Within PBE, Sb substituting for Bi (site 2 of 2) in Na2AgBi3S6 (P-1) (1 in 6) is found to have a lattice parameter along the a axis of 4.040 angstrom, a b-axis lattice constant of 7.120 angstrom, a cell parameter along the c axis of 10.66 angstrom, a mean dopant–neighbour distance over the 6 closest atoms of 2.792 angstrom and a relative change in mean atomic volume of -0.737 %.
F_O in CaCl2-type germanium oxide (Pnnm, #58) (biaxial ε∥ = -1% on (100), doping level 1/16) was studied in PBEsol, where its lattice parameter along the a axis equals 4.386 angstrom, its b-axis lattice constant equals 4.612 angstrom, its cell parameter along the c axis equals 2.857 angstrom, its mean dopant–neighbour distance over the 3 closest atoms equals 2.059 angstrom and its relative change in mean atomic volume equals 2.466 %.
K4HgP2 (R-3m, #166) was studied in PBE, where its lattice parameter along the a axis equals 5.700 angstrom and its cell parameter along the c axis equals 27.29 angstrom. Experiment gives it a = 5.671, c = 26.977 Å (diffraction).
Within PBE, Sr_Y in YBiAl2O6 (R32, #155) (site fraction 1/4) is found to have a lattice parameter along the a axis of 5.374 angstrom, a cell parameter along the c axis of 12.96 angstrom, a mean dopant–neighbour distance over the 3 closest atoms of 2.434 angstrom and a relative change in mean atomic volume of 0.679 %.
Al6P3As2Sb (P3m1, #156) was studied in PBE, where its lattice parameter along the a axis equals 4.018 angstrom and its cell parameter along the c axis equals 19.87 angstrom.
InBi (P4/nmm) was studied in PBE, where its lattice parameter along the a axis equals 4.961 angstrom, its cell parameter along the c axis equals 5.086 angstrom, its mass density equals 8.590 g cm⁻³, its mean distance to the closest neighbouring atom equals 3.158 angstrom and its minimum atomic pair distance r_min equals 3.158 angstrom. Experiment gives it a = 5.015, c = 4.771 Å (B10).
Zr3N4 (I41/amd) was studied in PBE, where its lattice parameter along the a axis equals 6.480 angstrom and its cell parameter along the c axis equals 9.156 angstrom.
Within PBE, Zn_Al (next to 3 As and 1 P) in ordered AlP0.5As0.5 (P3m1, #156) (site fraction 1/18) is found to have a lattice parameter along the a axis of 3.953 angstrom, a cell parameter along the c axis of 6.555 angstrom, a mean dopant–neighbour distance over the 4 closest atoms of 2.440 angstrom and a relative change in mean atomic volume of -0.174 %.
As_Ge (next to 2 Ge, 1 Ir and 5 Pt) in IrPt3Ge2Si2 (Pm, #6) (with 25% arsenic) was studied in PBE, where its lattice parameter along the a axis equals 5.641 angstrom, its b-axis lattice constant equals 3.678 angstrom, its cell parameter along the c axis equals 6.145 angstrom, its mean dopant–neighbour distance over the 8 closest atoms equals 2.717 angstrom and its relative change in mean atomic volume equals 0.825 %.
Ge_Al (site 2 of 3) in InGa2Al3N6 (P3m1, #156) (site fraction 1/9) was studied in PBE, where its lattice parameter along the a axis equals 3.225 angstrom, its cell parameter along the c axis equals 16.01 angstrom, its mean dopant–neighbour distance over the 4 closest atoms equals 1.934 angstrom and its relative change in mean atomic volume equals 1.290 %.
HfSn2Se6 (C2/m, #12) was studied in PBE+D3(BJ), where its lattice parameter along the a axis equals 13.98 angstrom, its b-axis lattice constant equals 3.797 angstrom, its cell parameter along the c axis equals 8.848 angstrom, its mass density equals 6.465 g cm⁻³, its mean distance to the closest neighbouring atom equals 2.698 angstrom and its conventional unit-cell parameter β equals 103.3 degrees.
ZrSi2O6 (C222) was studied in PBEsol, where its lattice parameter along the a axis equals 5.187 angstrom, its b-axis lattice constant equals 9.909 angstrom, its cell parameter along the c axis equals 6.006 angstrom, its mass density equals 2.619 g cm⁻³, its mean distance to the closest neighbouring atom equals 1.659 angstrom and its average distance d_avg from Si to the 4 nearest atoms equals 1.623 angstrom.
Within PBE, Pt substituting for Pd in δ-Pd2Al3 (P-3m1) (1 in 12) is found to have a lattice parameter along the a axis of 4.234 angstrom, a cell parameter along the c axis of 5.234 angstrom, a mean dopant–neighbour distance over the 11 closest atoms of 2.712 angstrom and a relative change in mean atomic volume of 0.020 %.
Within PBEsol, ordered In1.5Ga0.5O3 (R3, #146) is found to have a lattice parameter along the a axis of 5.387 angstrom, a cell parameter along the c axis of 14.22 angstrom, a mass density of 7.113 g cm⁻³, a mean distance to the closest neighbouring atom of 2.048 angstrom and an average distance d_avg from In to the 6 nearest atoms of 2.190 angstrom.
Within r2SCAN+D3(BJ), H4CdZnO4 (P2/m, #10) is found to have a lattice parameter along the a axis of 4.537 angstrom, a b-axis lattice constant of 3.325 angstrom, a cell parameter along the c axis of 5.839 angstrom, a mass density of 4.634 g cm⁻³, a mean distance to the closest neighbouring atom of 1.212 angstrom and a conventional unit-cell parameter β of 90.03 degrees.
Ta_W (site 2 of 2) in NbW2ReS8 (Pmm2, #25) (site fraction 1/4) was studied in r2SCAN+D3(BJ), where its lattice parameter along the a axis equals 3.258 angstrom, its b-axis lattice constant equals 12.02 angstrom, its cell parameter along the c axis equals 5.579 angstrom, its mean dopant–neighbour distance over the 6 closest atoms equals 2.444 angstrom and its relative change in mean atomic volume equals 1.408 %.
Sn_Ga in Ga3Al3As3SbP2 (P31m, #157) (site fraction 1/9) was studied in r2SCAN, where its lattice parameter along the a axis equals 7.012 angstrom, its cell parameter along the c axis equals 6.604 angstrom, its mean dopant–neighbour distance over the 4 closest atoms equals 2.660 angstrom and its relative change in mean atomic volume equals 1.799 %.
Ga_Sn (site 3 of 3) in PbSn3O4 (P4mm, #99) (with 8.33% gallium) was studied in PBE+D3(BJ), where its lattice parameter along the a axis equals 3.844 angstrom, its cell parameter along the c axis equals 9.594 angstrom, its mean dopant–neighbour distance over the 4 closest atoms equals 2.191 angstrom and its relative change in mean atomic volume equals -2.609 %.
Within PBE+D3(BJ), Ge_Ga (next to 1 Ga and 3 Se) in ordered GaSe0.5S0.5 (P-6m2, #187) (site fraction 1/16) is found to have a lattice parameter along the a axis of 3.713 angstrom, a cell parameter along the c axis of 15.58 angstrom, a mean dopant–neighbour distance over the 4 closest atoms of 2.519 angstrom and a relative change in mean atomic volume of 0.603 %.
Within r2SCAN, S substituting for N (site 3 of 4) in ScInN2 (P2/m) (1 in 12) is found to have a lattice parameter along the a axis of 5.712 angstrom, a b-axis lattice constant of 3.301 angstrom, a cell parameter along the c axis of 8.083 angstrom, a mean dopant–neighbour distance over the 6 closest atoms of 2.500 angstrom and a relative change in mean atomic volume of 5.082 %.
cubic perovskite strontium stannate was studied in PBEsol, where its lattice parameter along the a axis equals 4.064 angstrom, its mass density equals 6.292 g cm⁻³, its mean distance to the closest neighbouring atom equals 2.200 angstrom and its average distance d_avg from Sr to the 12 nearest atoms equals 2.874 angstrom. Experimentally, SrSnO3 (perovskite, Pnma) has a density of 6.434 g/cm³ (from unit-cell volume).
Within r2SCAN, Y substituting for Zr in ZrO2 (P42/nmc) (1 in 8) is found to have a lattice parameter along the a axis of 3.644 angstrom, a cell parameter along the c axis of 5.213 angstrom, a mean dopant–neighbour distance over the 4 closest atoms of 2.279 angstrom and a relative change in mean atomic volume of 2.031 %.
Within PBE+D3(BJ), Au_Cu in CuSnO2 (P4mm, #99) (site fraction 1/8) is found to have a lattice parameter along the a axis of 3.886 angstrom, a cell parameter along the c axis of 4.093 angstrom, a mean dopant–neighbour distance over the 4 closest atoms of 2.059 angstrom and a relative change in mean atomic volume of 2.691 %.
Hf2Ti3CN4 (R-3m, #166) was studied in r2SCAN, where its lattice parameter along the a axis equals 3.112 angstrom and its cell parameter along the c axis equals 37.67 angstrom.
Si_C (4-fold site) in rhombohedral aluminium carbide (biaxial ε∥ = -1.5% on (0001), doping level 1/12) was studied in PBEsol, where its lattice parameter along the a axis equals 3.289 angstrom, its cell parameter along the c axis equals 25.97 angstrom, its mean dopant–neighbour distance over the 4 closest atoms equals 2.208 angstrom and its relative change in mean atomic volume equals 3.494 %.
Within PBE, LiTiO2 (P4/mmm, #123) is found to have a lattice parameter along the a axis of 2.969 angstrom, a cell parameter along the c axis of 3.978 angstrom, a mass density of 4.109 g cm⁻³, a mean distance to the closest neighbouring atom of 1.989 angstrom and a minimum atomic pair distance r_min of 1.989 angstrom. In experiments on LiTiO2 (Fm-3m), the density is 3.8 g/cm³ (powder, cubic, disordered Li and Ti).
Within PBE, ordered Si0.5Ge0.5 (Imm2, #44) is found to have a lattice parameter along the a axis of 3.973 angstrom, a b-axis lattice constant of 11.89 angstrom, a cell parameter along the c axis of 5.608 angstrom, a mass density of 3.786 g cm⁻³, a mean distance to the closest neighbouring atom of 2.399 angstrom and a minimum pair distance r_min (H atoms omitted) of 2.367 angstrom.
Within PBE, ordered In0.5Al0.5N (R-3m, #166) is found to have a lattice parameter along the a axis of 3.103 angstrom and a cell parameter along the c axis of 15.42 angstrom.
La substituting for Ba in Ba2CaWS6 (I4/m) (1 in 6) was studied in PBEsol, where its lattice parameter along the a axis equals 6.820 angstrom, its cell parameter along the c axis equals 10.28 angstrom, its mean dopant–neighbour distance over the 8 closest atoms equals 3.143 angstrom and its relative change in mean atomic volume equals -1.891 %.
Hf4PdCd (C2/m) was studied in PBE, where its lattice parameter along the a axis equals 12.26 angstrom, its b-axis lattice constant equals 3.243 angstrom, its cell parameter along the c axis equals 6.501 angstrom, its mass density equals 12.41 g cm⁻³, its mean distance to the closest neighbouring atom equals 2.978 angstrom and its conventional unit-cell parameter β equals 105.0 degrees.
Within r2SCAN, ZrSe2 (zirconium diselenide) (P21/c, #14) is found to have a lattice parameter along the a axis of 6.452 angstrom, a b-axis lattice constant of 6.721 angstrom, a cell parameter along the c axis of 6.678 angstrom and a conventional unit-cell parameter β of 99.28 degrees.
Within PBEsol, SnSi3Ge4 (P3m1) is found to have a lattice parameter along the a axis of 4.009 angstrom and a cell parameter along the c axis of 13.24 angstrom.